With r²SCAN+D3(BJ), we obtain for tetragonal In4PAs3 (space group #121) a calculated band-gap energy of 0.30 eV.
Calculations on monoclinic VSCl (space group #12) with r²SCAN+D3(BJ) (remark: doubtful) yield a bulk modulus B of 36 GPa.
With PBEsol, we obtain for Sr2Au (space group Pnnm) a density of states within about 0.2 eV of the Fermi energy of 0.582 states/eV per atom.
Calculations on rhombohedral PtNi (space group #166) (biaxially strained by -0.5% in the (11-20) plane) with PBEsol yield a density of states within about 0.2 eV of the Fermi energy of 1.471 states/eV per atom, a ⟨v_F⟩ of 3.339 10⁵ m/s, an electron spin polarization in an energy window around E_F of -62.10 %, a max. atomic spin moment m_s of 0.761 μB, a strain energy of 0.861 meV/atom and a ⟨σ_∥⟩ (tension positive) of -2.171 GPa. As measured, unstrained Ni0.5Pt0.5 (alloy, Fm-3m) has an ordered moment of 0.28 μB (for Ni, magnetic diffuse neutron scattering).
With PET-OMat-S (machine-learned potential), we obtain for Y3AgGa2 (space group P4/mmm) (on the lattice of Sc3AgGa2) (remark: doubtful: it relaxed to a cell whose proportions differ from the given one's by over 8%; without LO-TO splitting) a highest phonon wavenumber at q = 0 (without LO–TO splitting) of 218 cm⁻¹.
Calculations on palmierite-type Ba3Nb2O8 with r²SCAN yield a cell volume per atom of 17.4 Å³ per atom. Measurements on Ba3Nb2O8 (R-3m) find a volume of 17.29 Å³/atom (diffraction).
Calculations on hexagonal Ge3As4 (space group #176) with PBEsol yield a density of states within about 0.4 eV of the Fermi energy of 0.261 states/eV per atom.
With rVV10, we obtain for monoclinic InGaAt6 (space group #5) (remark: without LO-TO splitting) a highest phonon wavenumber at q = 0 (without LO–TO splitting) of 143 cm⁻¹.